Crystal; Space group; Method; Mean atomic volume [Å3/atom]; measured
Sr₂MgPd₃Zn₄; P4̄m2, #115; r2SCAN; 20; -
HfZr3C2Se2; P3m1; r2SCAN; 16; -
Pb(PF₆)F; P1̄, #2; r²SCAN+rVV10; 12; -
WFe₂B₄; Immm, #71; r2SCAN; 8; -
Ca5Pt2In; I4/mcm; r2SCAN; 28; -
CrMn3Ni12; P4/mmm; r2SCAN; 11; -
Ni2ScSnO6; R3; r²SCAN+U; 11; -
Zr5SnSb3; P63/mcm; r2SCAN; 22; -
Cs₄AuBrF₂; I4/mmm, #139; r²SCAN+rVV10; 37; -
RbCaInF₆; Imma, #74; r2SCAN; 20; -
Zr4GeP; P4/mcc; r2SCAN; 19; -
C₁₀H₁₂N₄O₅S; P1, #1; r²SCAN+rVV10; 9; volume = 9.57 Å³/atom (293 K, diffraction)
Rb3Tl3CdF8; R-3m; r2SCAN; 22; -
TaMoSe₂S₂; P6̄m2, #187; r²SCAN+rVV10; 20; -
U₃Ni₅Al₁₉; Cmcm, #63; r2SCAN; 16; -
C₁₄H₁₅NO; P1̄, #2; r²SCAN+rVV10; 9; -